First-principles data

DFT-PBEsol gives TiAgCo<sub>2</sub> (P4/mmm, No. 123) (remark: without LO-TO splitting) a highest phonon wavenumber at q = 0 (without LO–TO splitting) of 271 cm^-1.

MACE-MPA-0 (machine-learned potential) predicts that MgHf2Pt4Zn (R-3m) has an average volume per atom of 16.9 Å³/atom.

As measured, unstrained CdSnO3 (Pnma) has an optical gap of 3.0 eV (at an unstated temperature). TASK predicts that CdSnO3 (R-3c) (+1% biaxial strain in the (0001) plane) has a computed band gap of 2.24 eV.

LAK predicts that HfWO5 (C2/m) (Cm order with 86% unlike pairs) (remark: doubtful) has a m<sub>e</sub>* of 0.54 m_e.

DFT-PBEsol predicts that Pd5Sn (Pmmn) (on the lattice of Pd5Al) has a near-Fermi-level density of states (DOS, window half-width ≈ 0.4 eV) of 0.690 states/eV per atom, a shear modulus (VRH average) of 69.72 GPa, a Young's modulus (Voigt–Reuss–Hill average) of 192.0 GPa, an isotropic Poisson ratio (VRH) of 0.377, a polycrystalline longitudinal elastic wave velocity v<sub>l</sub> of 5.301 km/s and a polycrystalline transverse sound velocity of 2.356 km/s.

mTASK gives C<sub>5</sub>FeO<sub>5</sub> (C2/c, No. 15) (at 8 GPa) a computed smallest direct gap of 4.472 eV.

DFT-PBEsol predicts that Nb3MnSi2Sn2 (P-6m2) has a lowest zone-center optical phonon frequency (negative if imaginary) of 57.25 cm^-1.

revTPSS gives HFeOSe (Pm, No. 6) (remark: doubtful: it includes the strain energy of another functional's geometry) a heat of formation of -0.47 eV atom⁻¹.

DFT-PBEsol gives NbAu<sub>6</sub>Ag (C2/m, No. 12) (-3.6% uniaxial strain along [001], other dimensions held) a near-Fermi-level density of states (DOS, window half-width ≈ 0.2 eV) of 0.446 states/eV per atom, an energy relative to the unstrained structure of 15.51 meV atom⁻¹ and a longitudinal stress in uniaxial tension (+) or compression (−) of -8.322 GPa.

BLYP gives cesium iodate (R3m, No. 160) (-0.8% biaxial strain in the (0001) plane) a hole eff. mass (directional harmonic avg.) of 1.100 m_e, an energy relative to the unstrained structure of 0.375 meV atom⁻¹ and an average in-plane normal stress (+ tensile, − compressive) of -0.333 GPa.

DFT-PBEsol predicts that Ta<sub>4</sub>SnC<sub>2</sub>As (P-6m2, No. 187) (+2.4% biaxial strain in the (0001) plane, other dimensions held) has a near-Fermi-level density of states (DOS, window half-width ≈ 0.2 eV) of 0.402 states/eV per atom, an energy relative to the unstrained structure of 20.84 meV atom⁻¹ and an average in-plane normal stress (+ tensile, − compressive) of 8.952 GPa.

DFT-PBEsol predicts that Cs<sub>4</sub>Au<sub>2</sub>PBi (Amm2, No. 38) has a k at 193 nm of 1.074.

DFT-PBEsol predicts that SrPtO<sub>3</sub> (P6<sub>3</sub>22, No. 182) has a bulk modulus K of 98 GPa.

DFT (r2SCAN) predicts that Pd<sub>5</sub>AuSb (P4/mmm, No. 123) has a lattice constant a of 4.027 Å, a lattice parameter c of 7.372 Å, a density of 11.81 g cm⁻³ and a mean NN distance of 2.689 Å.

HSE06+D3 gives carbon dioxide (R-3c, No. 167) (at 2 GPa) a relative change in volume ΔV/V<sub>0</sub> of -15.26 %.

sX-LDA gives LiTaRhTl (F-43m, No. 216) a computed smallest direct gap of 1.430 eV and a hole eff. mass (directional harmonic avg.) of 0.447 m_e.

r2SCAN+rVV10 gives platinum diselenide (P2<sub>1</sub>/c, No. 14) a minimum nearest-neighbour distance for Pt of 2.433 Å.

r2SCAN+rVV10 gives CoNiW2P4 (P-3m1) (+4.5% shear strain between [0001] and [1-100]) a near-Fermi-level density of states (DOS, window half-width ≈ 0.2 eV) of 0.308 states/eV per atom.

hybrid DFT (HSE06) predicts that In4GaSb2As3 (Cm) has a computed smallest direct gap of 0.193 eV.

PET-MAD-S 1.6+D3(BJ) (machine-learned potential) gives KInBr<sub>3</sub> (R3, No. 146) a shear modulus (VRH average) of 7.04 GPa, a Young's modulus (Voigt–Reuss–Hill average) of 18.69 GPa, a C<sub>11</sub> of 31.47 GPa, a C<sub>12</sub> of 16.94 GPa, a C<sub>13</sub> of 13.95 GPa and a C<sub>33</sub> of 18.70 GPa.

OFR2 predicts that UPt<sub>2</sub>In (I4/mmm, No. 139) (+3% biaxial strain in the (001) plane) has a total magnetic moment per atom of 0.00 μ_B/atom.

hybrid DFT (HSE06) gives Cd<sub>2</sub>ZnS<sub>2</sub>Te (P3m1, No. 156) (-1.5% uniaxial strain along [1-100]) a computed smallest direct gap of 0.428 eV.

DFT (r2SCAN) gives copper indium diselenide (R-3m, No. 166) a near-Fermi-level density of states (DOS, window half-width ≈ 0.4 eV) of 0.410 states/eV per atom.

DFT (r2SCAN) predicts that Y<sub>2</sub>WCo<sub>2</sub> (Immm, No. 71) has a density of 8.547 g cm⁻³, a mean NN distance of 2.615 Å, a lattice constant a of 3.891 Å, a unit-cell edge length b of 5.370 Å, a lattice parameter c of 8.918 Å and a ⟨d<sub>NN</sub>⟩ (W site, 4-fold coordination) of 2.395 Å.